Simulation summary

| Crystal | Space group | System | Theory | Result | measured |
|---|---|---|---|---|---|
| cubic CsPbF3 | Pm-3m | -1% biaxial strain in the (001) plane | MACE-MPA-0 (machine-learned potential) | strain energy per atom 1.355 meV/atom; mean in-plane stress (negative in compression) -0.939 GPa | - |
| cubic perovskite SrVO₃ | - | under 12 GPa | DFT-PBE | average DOS within approximately ±0.2 eV of the Fermi level 0.309 states/eV per atom; spin polarization near E_F 14.15 %; VRH shear modulus G 131.9 GPa; polycrystalline Young's modulus (Hill) 332.9 GPa; single-crystal elastic constant C11 417.9 GPa; single-crystal elastic constant C12 140.9 GPa | SrVO3 (Pm-3m) at ambient pressure: shear modulus 90 GPa, Young's modulus 224 GPa |